Compound; Space group; System; Method; Remark; Result; experiment
bromellite (beryllia); -; biaxially strained by -1% in the (0001) plane; Tersoff (force field); -; V/N 7.3 Å³/atom; unstrained BeO (P63mc): volume = 6.90 Å³/atom (diffraction)
TaMo2Pt; P42/mmc, #131; -; r²SCAN; -; "volumetric mass density 14.68 g/cm3; average nearest-neighbour interatomic distance 2.585 Å; unit-cell parameter a 5.013 Å; c-axis lattice parameter 5.112 Å; mean bond length between the Ta site and its 14 nearest neighbours 2.927 Å"; -
HfSiC2; P3m1, #156; +3% strain along the [1-100] axis, no transverse cell relaxation; PBE; -; "strain-induced change in total energy 9.796 meV atom⁻¹; uniaxial tensile stress (negative in compression) 7.731 GPa"; -
AgMo3; Pm-3m, #221; -; TPSS; -; "DOS within ~0.2 eV of EF 0.603 states/eV per atom; avg. Fermi velocity vF 6.343 10⁵ m/s"; -
layered perovskite distrontium titanate; -; under 8 GPa pressure; PET-OMAD-S (machine-learned potential); -; V/N 12.7 Å³/atom; Sr2TiO4 (I4/mmm) at ambient pressure: volume = 13.58 Å³/atom (diffraction)
In3Sn; I4/mmm, #139; -; PBE; doubtful: the k-mesh, or the interpolation on it, may be too coarse; DOS within ~0.4 eV of EF 0.461 states/eV per atom; -
lithium zinc nitride (LiZnN); F-43m, #216; -; PET-OMAD-S (machine-learned potential); -; "Hill shear modulus 92.34 GPa; Young's modulus (Voigt–Reuss–Hill average) 221.6 GPa; elastic constant C11 285.3 GPa; elastic constant C12 41.92 GPa; elastic constant C44 76.69 GPa; highest Γ-point phonon frequency of the simulation cell 534.2 cm^-1"; -
hcp metallic lithium; -; -; PET-MAD-S 1.6 (machine-learned potential); -; V/N 21.1 Å³/atom; volume = 21.34 Å³/atom (78 K, diffraction)
IrCuAl2; P4/mmm, #123; -; PBEsol; -; "minimum optical phonon frequency ω_min at the Γ point (imaginary modes negative) 120.7 cm^-1; basal-plane resistivity due to electron-phonon scattering at 300 K 12.39 μΩ cm; phonon-limited resistivity along the c axis at 300 K 10.53 μΩ cm; λep 0.471; mean free path le of conduction electrons at 300 K 17.03 nm"; -
CdHgS2; P3m1; -; LDA; -; ΔEf -0.48 eV per atom; -
c-boron nitride; -; biaxially strained by -1.5% in the (001) plane; GFN1-xTB (tight binding); without LO-TO splitting; highest-frequency Γ mode without LO–TO splitting 1036 cm^-1; unstrained BN (F-43m): highest zone-centre phonon = 1054 cm⁻¹
Al2PSb; P3m1; at 1 GPa; PBEsol; doubtful: the gap is so narrow that the bands may be inverted; hole effective mass (harmonic mean over directions) 0.266 m_0; -
ScMg4; I4/m, #87; -; PBEsol; -; "DOS within ~0.2 eV of EF 0.791 states/eV per atom; elastic constant C11 64.65 GPa; elastic constant C12 28.71 GPa; elastic constant C13 29.20 GPa; elastic constant C33 75.42 GPa; elastic constant C44 31.13 GPa"; -
lithia (Li2O); Fm-3m, #225; -; GLLB-SC; -; computed band-gap energy 9.23 eV; band gap = 8.0 eV (single crystal)
CsCl-type caesium iodide; -; -; PBEsol; -; "Hill shear modulus 7.89 GPa; Young's modulus (Voigt–Reuss–Hill average) 19.64 GPa; elastic constant C11 24.85 GPa; elastic constant C12 6.76 GPa; elastic constant C44 7.21 GPa; highest Γ-point phonon frequency of the simulation cell 67.03 cm^-1"; shear modulus = 7.2 GPa, Young's modulus = 18 GPa (cubic, polycrystal, 293 K), C11 = 24.5 GPa (CsCl structure, single crystal, 298 K, adiabatic, ultrasonic), C12 = 6.6 GPa (cubic, single crystal, 298 K), C44 = 6.29 GPa (CsCl type, single crystal, 298 K, adiabatic)
δ-AuSn; P63/mmc, #194; +1.6% (11-20) biaxial strain, out-of-plane dimension fixed; PBEsol; -; ρ(300 K) 11.6 μΩ cm; unstrained AuSn (P63/mmc): resistivity = 8 μΩ cm (298 K)
Nb2HfCN2; I4/mmm, #139; -; PET-OMAD-S (machine-learned potential); -; ΔEf -1.19 eV per atom; -
antifluorite dilithium telluride; -; under 1.5 GPa pressure; HSE06; -; computed band-gap energy 3.35 eV; -
Ga2AlN3; P3m1, #156; -; PBEsol; -; "unit-cell parameter a 3.152 Å; c-axis lattice parameter 7.719 Å; volumetric mass density 5.212 g/cm3; average nearest-neighbour interatomic distance 1.918 Å"; -
hcp yttrium; -; +1.5% (0001) biaxial strain, out-of-plane dimension fixed; PBEsol; -; "DOS within ~0.2 eV of EF 1.930 states/eV per atom; avg. Fermi velocity vF 2.661 10⁵ m/s; free-carrier plasma energy averaged over all directions 4.049 eV; basal-plane Drude plasma energy ħω_p 3.378 eV; intraband plasma frequency ωp (E ∥ c) 5.133 eV; (ρλ)_avg over directions 10.30 10⁻¹⁶ Ω m²"; -
AuPdIn; F-43m, #216; -; PET-MAD-S 1.6 (machine-learned potential); -; "elastic constant C11 97.65 GPa; elastic constant C12 110.5 GPa; elastic constant C44 -12.72 GPa"; -
zinc-blende aluminium nitride; -; -; LDA; -; "polycrystalline Poisson's ratio ν (Hill average) 0.255; calculated Vickers hardness (empirical relation) 18.69 GPa; longitudinal wave velocity of the polycrystalline aggregate 10.66 km s⁻¹; speed of sound (shear waves, polycrystal) 6.114 km s⁻¹; Debye temperature from elastic constants 930.0 K"; "AlN (P63mc): Poisson's ratio = 0.25 (ceramic, hot-pressed), longitudinal speed of sound = 11350 m/s, transverse speed of sound = 6.27 km/s (typical polycrystalline ceramic, density 3.23 g/cm3), Debye temperature = 1150 K (298 K); AlN (hexagonal, P63mc): Vickers hardness = 11.77 GPa"
Al; Fm-3m; -; r2SCAN+rVV10; -; "DOS within ~0.2 eV of EF 0.339 states/eV per atom; avg. Fermi velocity vF 15.58 10⁵ m/s"; -
cristobalite-type boron arsenate; -; -; PET-OMat-S (machine-learned potential); -; V/N 12.0 Å³/atom; volume = 11.26 Å³/atom (diffraction)
cubic potassium tantalum oxide; -; -; rVV10; -; V/N 13.0 Å³/atom; volume = 12.69 Å³/atom (298 K, diffraction)
ruthenium disulphide (RuS2); P42/mnm, #136; -; r²SCAN; -; DOS within ~0.2 eV of EF 0.355 states/eV per atom; -
CaLi; Pm-3m; -; PBEsol; -; "elastic constant C44 12.63 GPa; free-carrier plasma energy averaged over all directions 5.386 eV; (ρλ)_avg over directions 10.89 10⁻¹⁶ Ω m²; polycrystalline Poisson's ratio ν (Hill average) 0.275; longitudinal wave velocity of the polycrystalline aggregate 4.769 km s⁻¹; speed of sound (shear waves, polycrystal) 2.656 km s⁻¹"; -
NaCuO2; C2/m; -; HSE06; -; computed direct gap Eg,dir 2.819 eV; -
B3N2P; I-4m2, #119; biaxially strained by -1% in the (100) plane; AM05; -; V/N 7.5 Å³/atom; -
AuAg2Sn; P-6m2, #187; -; r²SCAN; -; "ρλ figure of merit for basal-plane transport 8.552 10⁻¹⁶ Ω m²; ρ × λ parallel to the c axis 12.83 10⁻¹⁶ Ω m²"; -
GaBNP; P3m1; +3% biaxial strain in the (0001) plane; PBE; -; computed band-gap energy 0.36 eV; -
In; I4/mmm; -; LDA; -; "DOS within ~0.2 eV of EF 0.436 states/eV per atom; avg. Fermi velocity vF 15.51 10⁵ m/s; free-carrier plasma energy averaged over all directions 11.02 eV; basal-plane Drude plasma energy ħω_p 11.21 eV; intraband plasma frequency ωp (E ∥ c) 10.63 eV; (ρλ)_avg over directions 6.747 10⁻¹⁶ Ω m²"; plasma energy = 10.9 eV (unrestricted Drude plus two-Lorentz fit)